How well do first-principles methods describe DyPtIn (P-62m)?

Volume. Calculations give 21.98 Å³/atom with DFT-PBE and 21.49 Å³/atom with DFT (r2SCAN). Experiment gives 21.29 Å³/atom (diffraction).